| Formula | Symmetry | System | Theory | Remark | Result | observed |
|---|---|---|---|---|---|---|
| Ge2ZrTiO6 | R3m | -1.2% uniaxial strain along [0001] | DFT-HSE06 | - | calculated bandgap 3.55 eV | - |
| AuNiSn2 | No. 164 | - | DFT-PBE | - | formation enthalpy -0.23 eV per atom | - |
| SnZr2Te6 | No. 164 | - | DFT-PBE | - | calculated bandgap 0.00 eV | - |
| CdMnTe2 | No. 160 | uniaxially strained by -2.25% along [11-20] | DFT-PBE | not the ground state | maximum local spin moment 4.299 Bohr magnetons; strain energy 1.984 meV per atom; axial stress under uniaxial loading (tensile positive) -0.819 GPa | - |
| CaAgAs | No. 189 | - | DFT-r2SCAN | - | V/N 21.5 Å³ per atom | volume = 21.32 Å³/atom (diffraction) |
| MoWS4 | - | two-dimensional structure | HSEsol | - | EA 4.03 eV | - |
| RbWAs2F | No. 123 | - | DFT-PBEsol | - | density of states N(E) averaged over approximately E_F ± 0.2 eV 0.576 states/eV per atom | - |
| Hf3SnSe8 | No. 164 | (0001)-plane biaxial strain: +1.6%, cell clamped out of plane | PBE+D3(BJ) | - | mean nearest-neighbour (NN) spacing 2.693 Å; smallest first-neighbour distance of selenium 2.685 Å; longest Se–X distance (X = first-shell neighbor) 2.749 Å | - |